Calculated properties

## CdZn₅S₆ (cadmium zinc sulfide) in R3m, rhombohedral
r2SCAN results
lattice parameter a: 3.856 Å
length of lattice vector c: 57.20 Å
ρ: 4.272 g/cm3
average nearest-neighbor distance: 2.345 Å

## Sn2Si3 in C2/m
r2SCAN results
lattice parameter a: 21.40 Å
unit-cell edge length b: 4.164 Å
length of lattice vector c: 5.912 Å
ρ: 4.213 g/cm3
average nearest-neighbor distance: 2.457 Å
angle β between the conventional lattice vectors a and c: 105.7 degrees

## Ti₂RhPt intermetallic in P4/mmm, tetragonal
r2SCAN results
lattice parameter a: 4.048 Å
length of lattice vector c: 3.666 Å
ρ: 10.88 g/cm3
average nearest-neighbor distance: 2.731 Å
mean nearest-neighbour (NN) distance of titanium for a coordination number of 12: 2.774 Å

## tetragonal hafnia
r2SCAN results
lattice parameter a: 3.561 Å
length of lattice vector c: 5.173 Å
ρ: 10.65 g/cm3
average nearest-neighbor distance: 2.051 Å
shortest bond length from O to its first coordination sphere: 2.051 Å
maximum distance from O to its first-shell neighbors: 2.051 Å
measured: HfO2 (tetragonal, P42/nmc): density = 10.01 g/cm³ (theoretical density)

## Cu₂S₃SeSnZn in P1, triclinic
r2SCAN results
lattice parameter a: 5.481 Å
unit-cell edge length b: 5.484 Å
length of lattice vector c: 6.709 Å
ρ: 4.902 g/cm3
average nearest-neighbor distance: 2.335 Å
shortest bond length from Sn to its first coordination sphere: 2.447 Å

## GaIn₄P₄Sb in Imm2, orthorhombic, at 4.5 GPa
HSE06 results
lattice parameter a: 4.109 Å
unit-cell edge length b: 4.111 Å
length of lattice vector c: 29.23 Å
ρ: 5.209 g/cm3
average nearest-neighbor distance: 2.494 Å
shortest bond length from Sb to its first coordination sphere: 2.703 Å

## HfAg₂ intermetallic in P4/nmm, tetragonal, at 2.5 GPa
r2SCAN results
lattice parameter a: 3.140 Å
length of lattice vector c: 11.27 Å
ρ: 11.78 g/cm3
average nearest-neighbor distance: 2.877 Å
shortest bond length from Ag to its first coordination sphere: 2.827 Å
maximum distance from Ag to its first-shell neighbors: 3.504 Å

## MoMnFeAl in P4mm
r2SCAN results
lattice parameter a: 2.933 Å
length of lattice vector c: 5.777 Å
ρ: 7.808 g/cm3
average nearest-neighbor distance: 2.503 Å

## BeCdZn₂Te₄ (beryllium cadmium zinc telluride) in Cm, monoclinic
r2SCAN results
lattice parameter a: 14.37 Å
unit-cell edge length b: 4.307 Å
length of lattice vector c: 7.497 Å
ρ: 5.541 g/cm3
average nearest-neighbor distance: 2.576 Å
angle β between the conventional lattice vectors a and c: 99.76 degrees

## tellurium in Pm3̄m, cubic, at 1.5 GPa
PBEsol results
lattice parameter a: 3.127 Å
ρ: 6.927 g/cm3
average nearest-neighbor distance: 3.127 Å
shortest bond length from Te to its first coordination sphere: 3.127 Å
maximum distance from Te to its first-shell neighbors: 3.127 Å
volumetric change: -2.358 %
measured: Te (hexagonal (trigonal symmetry), P3121) at ambient pressure: density = 6.24 g/cm³ (298 K)

## Na2SnZrSe4 in P2/m
r2SCAN results
lattice parameter a: 7.191 Å
unit-cell edge length b: 4.031 Å
length of lattice vector c: 7.243 Å
ρ: 4.762 g/cm3
average nearest-neighbor distance: 2.818 Å
angle β between the conventional lattice vectors a and c: 108.3 degrees

## scandium antimonide in P6₃/mmc, hexagonal
r2SCAN results
lattice parameter a: 4.156 Å
length of lattice vector c: 6.947 Å
ρ: 5.329 g/cm3
average nearest-neighbor distance: 2.962 Å
shortest bond length from Sc to its first coordination sphere: 2.962 Å
maximum distance from Sc to its first-shell neighbors: 2.962 Å

## Li₂TaBiO₆ (lithium tantalum bismuth oxide) in R3, rhombohedral, +1.5% biaxial strain in the (0001) plane
r2SCAN results
lattice parameter a: 5.290 Å
length of lattice vector c: 13.87 Å
ρ: 7.406 g/cm3
average nearest-neighbor distance: 1.991 Å
shortest bond length from Ta to its first coordination sphere: 1.945 Å
maximum distance from Ta to its first-shell neighbors: 2.039 Å

## zinc metavanadate in Amm2, orthorhombic
r2SCAN results
lattice parameter a: 5.144 Å
unit-cell edge length b: 5.379 Å
length of lattice vector c: 9.646 Å
ρ: 3.276 g/cm3
average nearest-neighbor distance: 1.746 Å
shortest bond length from V to its first coordination sphere: 1.570 Å
measured: ZnV2O6 (C2): density = 4.38 g/cm³ (single crystal, X-ray density)

## Al₃NP₂ in P3m1, trigonal
HSE06 results
lattice parameter a: 3.605 Å
length of lattice vector c: 8.961 Å
ρ: 2.583 g/cm3
average nearest-neighbor distance: 2.127 Å
shortest bond length from Al to its first coordination sphere: 1.887 Å
maximum distance from Al to its first-shell neighbors: 2.348 Å

## Ba₃Se (barium selenide) in R3̄m, rhombohedral
PBEsol results
lattice parameter a: 4.451 Å
length of lattice vector c: 34.93 Å
ρ: 4.081 g/cm3
average nearest-neighbor distance: 3.524 Å
mean nearest-neighbour (NN) distance of selenium for a coordination number of 6: 3.215 Å

## PtTe₅ (platinum telluride) in Cmmm, orthorhombic, at 3 GPa
r²SCAN+rVV10 results
lattice parameter a: 3.963 Å
unit-cell edge length b: 14.16 Å
length of lattice vector c: 5.924 Å
ρ: 8.322 g/cm3
average nearest-neighbor distance: 2.830 Å
shortest bond length from Te to its first coordination sphere: 2.676 Å

## Cs₂GeP₂ in Ibam, orthorhombic, -2.4% biaxial strain in the (100) plane
HSE06 results
lattice parameter a: 7.741 Å
unit-cell edge length b: 14.00 Å
length of lattice vector c: 6.248 Å
ρ: 3.927 g/cm3
average nearest-neighbor distance: 2.807 Å
shortest bond length from Ge to its first coordination sphere: 2.346 Å

## K₂O₈PbSe₂ in R3̄m, rhombohedral
r2SCAN results
lattice parameter a: 5.699 Å
length of lattice vector c: 21.15 Å
ρ: 4.784 g/cm3
average nearest-neighbor distance: 1.874 Å
measured: a = 5.706, c = 21.134 Å (298 K, powder X-ray diffraction)

## In₂GaAl₂N₅ (indium gallium aluminum nitride) in R3m, rhombohedral
r2SCAN results
lattice parameter a: 3.275 Å
length of lattice vector c: 40.69 Å
ρ: 5.578 g/cm3
average nearest-neighbor distance: 1.948 Å
shortest bond length from Ga to its first coordination sphere: 1.951 Å
maximum distance from Ga to its first-shell neighbors: 1.994 Å

## Pb₅CdS₆ (lead cadmium sulfide) in C2/m, monoclinic
HSE06 results
lattice parameter a: 7.240 Å
unit-cell edge length b: 12.44 Å
length of lattice vector c: 7.242 Å
ρ: 7.247 g/cm3
average nearest-neighbor distance: 2.828 Å
angle β between the conventional lattice vectors a and c: 109.6 degrees

## PbCdSn₂Te₄ (lead cadmium tin telluride) in P2/m, monoclinic, -0.8% uniaxial strain along [001]
r2SCAN results
lattice parameter a: 7.759 Å
unit-cell edge length b: 4.504 Å
length of lattice vector c: 7.725 Å
ρ: 6.967 g/cm3
average nearest-neighbor distance: 3.136 Å
shortest bond length from Te to its first coordination sphere: 3.101 Å

## C₃Si₃Sn₂ in Pm, monoclinic, -0.5% biaxial strain in the (100) plane
r2SCAN results
lattice parameter a: 5.036 Å
unit-cell edge length b: 3.125 Å
length of lattice vector c: 7.643 Å
ρ: 4.952 g/cm3
average nearest-neighbor distance: 1.958 Å
shortest bond length from Sn to its first coordination sphere: 2.332 Å

## CaCl₂I₂Rb₂ in I4/mmm, tetragonal, at 4.5 GPa
r2SCAN results
lattice parameter a: 5.120 Å
length of lattice vector c: 17.26 Å
ρ: 3.931 g/cm3
average nearest-neighbor distance: 2.927 Å
shortest bond length from Ca to its first coordination sphere: 2.560 Å
maximum distance from Ca to its first-shell neighbors: 2.560 Å